Calculated properties

| compound | space group | case | theory | remark | average volume per atom [Å3/atom] | experimental value |
|---|---|---|---|---|---|---|
| ordered Ge0.125Si0.875 | P3m1, no. 156 | - | PBEsol | - | 20.3 | - |
| FePt | Pm-3m | - | EAM (force field) | not the ground state | 12.3 | FePt (P4/mmm): volume 13.70 Å³/atom (diffraction) |
| ordered FeHg0.5Cd0.5 | Fm-3m, no. 225 | - | PBE | not the ground state | 16.7 | - |
| ordered MoS0.25Se1.75 | Pm, no. 6 | +1.2% uniaxial strain parallel to [100] | rev-vdW-DF2 | - | 20.9 | - |
| TaIrO4 | Pmmm, no. 47 | - | PET-OMat-S (machine-learned potential) | - | 11.5 | - |
| Mg4SSe2Te | P3m1 | - | r2SCAN | - | 27.1 | - |
| KBiZr2O6 | P4/mmm | - | PBEsol | - | 13.9 | - |
| GaAl6N7 | R3m, no. 160 | +1.5% (0001) biaxial strain | PBEsol | - | 10.9 | - |
| Ba2CaPb3O9 | P-3m1 | - | SevenNet-0 (machine-learned potential) | - | 16.1 | - |
| ordered Mg0.25Cd0.75S | Amm2, no. 38 | - | PET-OMat-S (machine-learned potential) | - | 25.4 | - |
| ordered SnSe0.25Te0.75 | P4/mmm, no. 123 | - | PBE | - | 31.5 | - |
| Ir2PtNiSi4 | Amm2, no. 38 | -2.4% (010) biaxial strain | PBEsol | - | 13.1 | - |
| ordered Ta0.25Nb0.75O2 | P2/m, no. 10 | - | PBEsol | - | 11.7 | - |
| ordered Sc0.5Ga0.5N | P4/mmm, no. 123 | - | PBE | - | 10.8 | - |
| rhombohedral perovskite BiAlO3 | - | - | PET-OMat-S (machine-learned potential) | - | 11.4 | - |
| CsMoF3 | Pm-3m, no. 221 | - | PBEsol | - | 17.5 | - |
| BaAl2SnO6 | R32 | at 4.5 GPa | PET-OMAD-S+D3(BJ) (machine-learned potential) | - | 10.5 | - |
| α-quartz SiO2 | P3221 | +1.2% biaxial strain in the (0001) plane | r2SCAN | - | 12.9 | unstrained SiO2 (P3221): volume 12.58 Å³/atom (298 K, diffraction) |
| Cd2AsI | P3m1, no. 156 | - | LDA | - | 31.1 | - |
| TaNbCN | R3m, no. 160 | - | PBE | - | 11.2 | - |
| 4H-ZnS | P63mc | +1% biaxial strain in the (0001) plane | PET-OMat-S+D3(BJ) (machine-learned potential) | - | 19.7 | unstrained ZnS (4-layer polytype, P63mc): volume 19.81 Å³/atom (diffraction) |
| hcp Os | - | +0.75% (0001) biaxial strain | PET-OMat-S (machine-learned potential) | - | 14.5 | unstrained Os (P63/mmc): volume 13.99 Å³/atom (diffraction) |
| WSeO6 | P21, no. 4 | - | PBEsol | - | 13.1 | - |
| rock-salt ScS | Fm-3m, no. 225 | +0.75% (110) biaxial strain | r2SCAN | - | 17.8 | unstrained ScS (Fm-3m): volume 17.23 Å³/atom (diffraction) |